At the r2SCAN level, the monoclinic Mn5Al (001) surface (P2/m, monoclinic) (remark: perhaps lowered by a distortion) shows a surface formation energy of 1.93 J m⁻². At the r2SCAN level, orthorhombic ordered Mg0.75Zn0.25S (Pmn21, orthorhombic) shows an ionisation energy of a hydrogen-like donor of 89.3 meV, an effective Bohr radius of a hydrogenic donor of 11.8 Å and a static dielectric constant for point-charge screening of 6.8. At the r2SCAN level, tetragonal MgZr4N5 (I4/m, tetragonal) shows a surface energy of the most stable facet and termination of 1.55 J m⁻² and a work function of the most stable termination of the lowest-energy surface of 2.06 eV. At the the study of a defect (r2SCAN, against HSE06's band edges) level, a Cd-on-Al antisite in rhombohedral CdAl4Sb4S (R3m, rhombohedral) shows a defect formation energy at mid-gap under the most favorable growth conditions of 0.48 eV. At the r2SCAN level, tetragonal SrRhSi (P4/nmm, tetragonal) shows a net magnetic moment μ of 0.00 μB per atom. According to r2SCAN+rVV10, hexagonal Y6FeSb2 (P-62m, hexagonal) has a shear modulus G of 33 GPa and a Young's modulus (Y) of 84 GPa. At the RPA on RPBE's orbitals, for r2SCAN's lowest face level, tetragonal CaPd2Ge2 (I4/mmm, tetragonal) shows a surface energy γ (RPA) of 1.07 J m⁻². At the RPA, on RPBE's structures level, the monoclinic MgNiSi2 (11-2) surface (P21/m, monoclinic) (sites: 1) shows a H adsorption energy (RPA) of -0.42 eV. According to r2SCAN, Ca26MnF54 (Fm-3m) has a formation energy per atom of -4.21 eV atom⁻¹. At the the study of doping limits (r2SCAN+rVV10, against HSE06's band edges) level, trigonal GeAs4Te7 (P-3m1, trigonal) shows an EC − EF at the n-type doping limit of 0.55 eV and a p-type Fermi-level pinning energy above the valence-band maximum of -0.02 eV. According to r2SCAN+rVV10, tetragonal Ga4SnSb2Se (I-4, tetragonal) has a V/N of 27.6 Å³ per atom. According to r2SCAN, cubic hafnium monosulfide (Fm-3m, cubic) has a ρ_calc of 10.25 g cm⁻³, an atomization energy per atom of 5.90 eV atom⁻¹ and a DOS at EF of 0.579 per eV per atom. According to r2SCAN, the (0001) surface of Ti2Sn (P63/mmc) has an electron work function of 3.51 eV. At the an estimate of Ce³⁺'s light (PBEsol ΔSCF and a learned potential's force constants) level, Sr2Y2Hf2O9 (P-3c1) shows an estimated ΔE_Stokes(Ce³⁺) of 0.32 eV and an estimated PL linewidth of each Ce(III) doublet component at room temperature of 236 meV. According to r2SCAN, Mn5Co (Cmmm) has a net magnetic moment μ of 0.00 μB per atom. At the r2SCAN level, cubic HfMnFe4 (F-43m, cubic) shows a bulk elastic modulus of 136 GPa. According to r2SCAN+D4, monoclinic TaTeS (P21/m, monoclinic) has a formation energy per atom of -0.80 eV atom⁻¹. According to r2SCAN, triclinic PrAl22O34 (P1, triclinic) (remark: 4f moments left out) has a largest local moment of 0.19 Bohr magnetons, a magnetization of 0.00 T and a magnetic energy difference ΔE = E_other − EFM (lowest-energy other order) of -6 meV per magnetic atom. According to r2SCAN+rVV10, K5Se3 (I4/m) has a V/N of 30.6 Å³ per atom. At the r2SCAN level, tetragonal CsCaP (P4/nmm, tetragonal) shows a V/N of 34.8 Å³ per atom. At the r2SCAN level, the hexagonal dinickel silicide (10-11) surface (P-62m, hexagonal) (spin-paired calculation) shows an electron work function of 4.70 eV. Experimentally, Ni2Si (Pnma) has a work function of 4.9 eV. At the r2SCAN level, the orthorhombic potassium tritelluride (011) surface (Pnma, orthorhombic) shows a r2SCAN molecular adsorption energy of CH4 of -0.07 eV. At the PBEsol level, the (10-12) surface of Sc2InN (P63/mmc) shows an electron work function of 3.23 eV. At the r2SCAN level, orthorhombic Ru2Sn (Pnma, orthorhombic) shows a V/N of 15.7 Å³ per atom.